formula	symmetry	system	method	remark	result	observed
thallium arsenic selenide (Tl<sub>3</sub>AsSe<sub>3</sub>)	R3m, rhombohedral	-1% equibiaxial strain in (10-10)	WC	-	direction-averaged hole mass m<sub>h</sub> (harmonic mean) 0.481 m₀; E(ε) − E(0) 0.651 meV per atom; average in-plane stress (σ<sub>xx</sub> + σ<sub>yy</sub>)/2 (tensile > 0) -0.382 GPa	-
Cr<sub>2</sub>TaNbO<sub>8</sub>	Amm2, orthorhombic	-	r2SCAN meta-GGA	-	max. atomic spin moment m<sub>s</sub> 2.870 Bohr magnetons	-
α′-Ag<sub>3</sub>In	Pm-3m, cubic	-	CHGNet 0.3.0 (machine-learned potential)	-	softest optical mode frequency at q = 0 (negative if unstable) 67.03 cm^-1	-
Cr<sub>4</sub>CN<sub>3</sub>	Cmmm, orthorhombic	-	GGA-PBEsol	-	net magnetic moment μ 0.8 μB/atom	-
RhCoAs	Pnma	+3.6% uniaxial strain along [010], other dimensions held	GGA-PBE	-	DOS within ~0.4 eV of E<sub>F</sub> 0.855 states/eV per atom; degree of spin polarisation around E<sub>F</sub> -27.79 %; max. atomic spin moment m<sub>s</sub> 0.458 Bohr magnetons; uniaxial stress (+ tensile, − compressive) 9.001 GPa	-
AgBiO3	R-3	-	optB88-vdW	-	cell volume per atom 15 A^3/atom	volume 14.81 Å³/atom (diffraction)
inverse spinel magnesium gallate	Imma, orthorhombic	under uniaxial strain of +2.25% in the [001] direction, other dimensions fixed	GGA-PBEsol	-	E(ε) − E(0) 3.952 meV per atom; uniaxial stress (+ tensile, − compressive) 5.909 GPa	-
KLi2PS4	I-42m	-	DFT-LDA	-	cell volume per atom 20 A^3/atom	-
KBiTi<sub>2</sub>O<sub>6</sub>	P4/mmm, tetragonal	-	r2SCAN meta-GGA	-	calculated bandgap energy 2.3 eV	K0.5Bi0.5TiO3 (alloy, P4mm): optical gap 3.01 eV (ceramic, direct, (αhν)^2 plot, UV-visible Tauc plot)
Bi2Sb4Se6Te3	-	sheet, +1.2% biaxial strain in its plane	GGA-PBE	-	electron effective mass m* 0.10 m₀	-
Ta<sub>2</sub>NbP<sub>3</sub>	Pmc2<sub>1</sub>, orthorhombic	-	GGA-PBE	-	ρ<sub>calc</sub> 9.316 g/cm3; average nearest-neighbour interatomic distance 2.489 Å; lattice constant a 3.190 Å; cell length b 9.156 Å; unit-cell edge length c 6.685 Å; mean distance d<sub>avg</sub> of the 5 nearest atoms from the P site 2.568 Å	-
Ca<sub>2</sub>FeTaO<sub>6</sub>	P4/mmm, tetragonal	-	WC	doubtful	net magnetic moment μ 0.3 μB/atom	-
tin selenide (SnSe)	P6<sub>3</sub>/mmc, hexagonal	-	DFT-LDA	doubtful	DOS within ~0.2 eV of E<sub>F</sub> 0.215 states/eV per atom	-
simple cubic Bi	Pm-3m	-	PW91	-	DOS within ~0.2 eV of E<sub>F</sub> 0.535 states/eV per atom; mean Fermi speed 17.14 10⁵ m/s	-
ordered Cd<sub>0.5</sub>Zn<sub>0.5</sub>Te	P3m1, trigonal	ε<sub>biax</sub> = -2.4% in the (0001) plane, all other strains zero	bond-order (force field)	without LO-TO splitting	ω<sub>max</sub>(Γ) 238 cm^-1	-
In<sub>6</sub>PAs<sub>3</sub>Sb<sub>2</sub>	P3m1, trigonal	-	SevenNet-0 (machine-learned potential)	-	cell volume per atom 25 A^3/atom	-